With r²SCAN, we obtain for the Mn-Fe-Co-Pd compound MnFeCo2Pd4 (space group Pmm2) (same cell size and shape as MnFeCo2Ni4) a total magnetic moment per atom of 1.37 μB/atom.
With r²SCAN, we obtain for γ-Ba4Ta2O9 (space group P6_3/m) (uniaxially strained by -2.4% along [1-100]) a lowest zone-centre optic mode frequency (negative when imaginary) of 36.97 1/cm, a mean electronic dielectric constant ε_∞ of 3.640 and a mean long-wavelength refractive index of 1.908.
Calculations on SrTa2Sb2O11 (space group Cm) with SevenNet-0 (machine-learned potential) yield an E_form of -2.20 eV atom⁻¹.
Calculations on the platinum silver fluoride PtAgF6 (space group C2/m) with r²SCAN yield an atomic volume of 14.7 Å³/atom.
With GGA-PBEsol, we obtain for the W-Ni compound W7Ni (space group I4/mmm) (same cell size and shape as Ta7Ni) (remark: doubtful: the average over energy may be far from the value at the Fermi level itself, and can even change the other way) a mean density of states in a window of roughly ±0.2 eV centred on E_F of 0.820 states/eV per atom.
Calculations on Pb3S2Br2 (space group C2/m) with MACE-MPA-0 (machine-learned potential) yield a lowest zone-centre optic mode frequency (negative when imaginary) of 23.41 1/cm.
Calculations on Ti6SiGe5 (space group C2) with GAM yield a mean density of states in a window of roughly ±0.4 eV centred on E_F of 0.453 states/eV per atom.
Calculations on the Sc-Au-Ag-Al compound Sc4AuAg2Al (space group R-3m) (same cell size and shape as Sc4AuAg2In) with GGA-PBEsol yield a calculated bandgap energy of 0.00 eV.
With r²SCAN, we obtain for the Fe-Al-Pb compound Fe14AlPb (space group Cmmm) a longitudinal wave velocity of the polycrystalline aggregate of 5.089 km s⁻¹, an aggregate shear-wave velocity V_S of 2.456 km s⁻¹ and a Debye temperature from elastic constants of 352.6 K.
Experiment gives unstrained NiMoO4 (P2/c) a band gap of 1.7 eV (polycrystal, 295 K, optical reflectance edge). With r²SCAN, we obtain for wolframite-type NiMoO4 (space group P2/c) (+0.8% uniaxial strain along [010]) a calculated bandgap energy of 1.33 eV.
With rMS-RPBEl, we obtain for NpCuAsO (space group P4/nmm) (remark: doubtful: it includes the strain energy of another functional's geometry) an E_form of -1.26 eV atom⁻¹.
Calculations on the palladium selenide Pd2Se3 (space group Cmcm) with r²SCAN yield a calculated bandgap energy of 0.30 eV.
Calculations on C4H5ClN2O4 (space group P2_1/c) with rVV10 (remark: doubtful) yield a CBM effective mass of 6.42 m₀.
Calculations on ordered Mg0.5Cd0.5S (space group P3m1) (same cell size and shape as MgZnS2) with HSEsol yield a calculated direct band gap of 3.332 eV and an orientationally averaged effective hole mass (harmonic average) of 0.550 m₀.
Calculations on C12H4I4O2S4 (space group P-1) (at 1.5 GPa) with rVV10 (remark: without LO-TO splitting) yield an ω_max(Γ) of 3156 1/cm.
Calculations on the yttrium indium aluminum nitride YIn3AlN5 (space group Imm2) (same cell size and shape as ScIn3AlN5) with LDA yield a CBM effective mass of 0.12 m₀.
Calculations on the silver iridium bromide Ag2IrBr6 (space group Fm-3m) (same cell size and shape as K2IrBr6) with GGA-PBEsol yield a mean density of states in a window of roughly ±0.2 eV centred on E_F of 0.756 states/eV per atom.
With HSE06, we obtain for CaMgV2O7 (space group C2) a bulk modulus B_0 of 87 GPa.
Calculations on C7H8N4S (space group P2_1) (pressurized to 1 GPa) with evGW@r2SCAN yield a calculated direct band gap of 5.561 eV.
With LDA, we obtain for La2Zn5Al3 (space group P-4m2) (remark: doubtful: it includes the strain energy of another functional's geometry) an E_form of -0.36 eV atom⁻¹.
Calculations on the strontium rhodium sulfide SrRh2S6 (space group P-31m) with BLYP yield a mean density of states in a window of roughly ±0.2 eV centred on E_F of 0.435 states/eV per atom.
Calculations on the gold tin antimonide AuSn5Sb4 (space group I4/mmm) with GGA-PBEsol yield a calculated bandgap energy of 0.00 eV.
With GAM, we obtain for CdZn3Se3Te (space group Imm2) a CBM effective mass of 0.07 m₀.
Calculations on BaSCl (space group C2/m) with SevenNet-l3i5 (machine-learned potential) (remark: doubtful: it relaxed to a cell whose proportions differ from the given one's by over 8%) yield an atomic volume of 32.1 Å³/atom.